Simulation summary

When TaMo₂ReS₈ in P2/m is calculated with r²SCAN+rVV10, the mean density of states in a window of roughly ±0.4 eV centred on EF is 0.561 states/eV per atom.
When Ga₅PAs₃Sb in R3m (fixed In₅PAs₃Sb cell) is calculated with r2SCAN (remark: without LO-TO splitting), the highest-frequency Γ mode without LO–TO splitting is 268 cm-1.
When bcc niobium (P = 8 GPa) is calculated with PBE, the unit cell dimension a is 3.259 Å, the density is 8.913 g/cm3, the mean nearest-neighbour (NN) spacing is 2.822 Å, the min. Nb–1NN distance is 2.822 Å, the longest Nb bond length in the first coordination shell is 2.822 Å and the (V − V0)/V0 is -4.165 %. Experiment gives Nb (Im-3m) at ambient pressure a density of 8.57 g/cm³ (at STP). Experiment gives Nb (bcc, Im-3m) at ambient pressure a = 3.3 Å (293 K).
We ran r2SCAN on zirconium silicon sulfide in P4/nmm and found that its lowest zone-centre optic mode frequency (negative when imaginary) is 130.9 cm-1.
We ran r2SCAN on delafossite copper tantalum nitride in R3̄m (+1.6% (101̄0) biaxial strain) and found that its strain along the (101̄0) plane normal is -0.905 %.
We ran LDA on chalcopyrite AgInSe2 in I-42d (+2% biaxial strain in the (001) plane, other dimensions held) and found that its strain energy Es is 8.002 meV/atom and its average in-plane normal stress (+ tensile, − compressive) is 2.295 GPa.
We ran LDA on ScInN₂ in R3̄m (-1.5% strain applied along the [0001] axis) and found that its V/N is 11.5 Å3/atom.
We ran PET-OMAD-S (machine-learned potential) on MoN in P63/mmc (-2.4% biaxial strain in the (0001) plane) and found that its lowest zone-centre optic mode frequency (negative when imaginary) is 125.7 cm-1.
When Li2TaNbS6 in R3 is calculated with PBE, the formation energy is -0.96 eV/atom.
We ran PBE+D3(BJ) on MgSnO₂ in P4mm (P = 2 GPa) and found that its unit cell dimension a is 3.838 Å, its unit-cell edge length c is 4.302 Å, its density is 4.585 g/cm3, its mean nearest-neighbour (NN) spacing is 2.048 Å and its avg. NN distance at the Mg site (4 neighbors) is 1.997 Å.
We ran non-SCC DFTB (tight binding) on alpha-quartz silica (-3% (0001) biaxial strain) (remark: without LO-TO splitting) and found that its highest-frequency Γ mode without LO–TO splitting is 1167 cm-1. As measured, unstrained SiO2 (P3221) has a highest zone-centre phonon of 1157 cm⁻¹ (1.5 K, infrared reflectivity fit).
We ran PET-MAD-S 1.6 (machine-learned potential) on SnSi₃Ge₄ in Cm (+1.6% (001) biaxial strain) and found that its V/N is 23.6 Å3/atom.
When Co₃RhAl₄ in Im3̄m is calculated with PBE, the mean density of states in a window of roughly ±0.2 eV centred on EF is 0.410 states/eV per atom.
We ran PBEsol on Cs₂AgBiIBr₅ in I4mm (P = 4 GPa) and found that its average electron effective mass is 0.26 m_0.
We ran PBE on ilmenite (iron(II) titanate) and found that its magnetic moment per atom is 0.80 μB per atom.
We ran PBEsol on TaVMoO₈ in Cm (-0.75% (010) biaxial strain) and found that its unit cell dimension a is 19.79 Å, its cell length b is 3.756 Å, its unit-cell edge length c is 3.878 Å, its density is 5.253 g/cm3, its mean nearest-neighbour (NN) spacing is 1.791 Å and its min. Ta–1NN distance is 1.865 Å.
When EuBaHfTiO₆ in F4̄3m is calculated with PBE, the magnetic moment per atom is 0.70 μB per atom.
When CoPd3Cu2Sn6 in P-3m1 is calculated with AM05 (remark: doubtful: the average over energy may be far from the value at the Fermi level itself, and can even change the other way), the mean density of states in a window of roughly ±0.4 eV centred on EF is 0.503 states/eV per atom.
When CrGa₂O₄ in Fd3̄m is calculated with PBE (remark: not the ground state), the maximum site-projected spin moment is 2.962 μB.
When RuB2 in Fddd is calculated with PET-OMat-S (machine-learned potential), the formation energy is -0.10 eV/atom.
We ran AM05 on BeSiCO in Pmm2 (remark: doubtful: it includes the strain energy of another functional's geometry) and found that its energy relative to the ordered I212121 structure is 11.11 meV/atom.
When C1b NiMnSb is calculated with PBEsol, the mean density of states in a window of roughly ±0.2 eV centred on EF is 0.240 states/eV per atom, the average Fermi velocity is 8.179 10⁵ m/s, the spin polarisation of the electronic states near the Fermi level is 93.31 %, the VRH shear modulus G is 55.60 GPa, the Young's modulus (Voigt–Reuss–Hill average) is 145.6 GPa and the elastic stiffness c11 is 193.6 GPa.
We ran PET-OMAD-S (machine-learned potential) on HfZr₃O₈ in P4̄m2 (+1.6% (001) biaxial strain) and found that its V/N is 11.3 Å3/atom.
When a nanosheet of Sn₂W₂MoS₁₀ is calculated with PBEsol, the WF is 5.73 eV.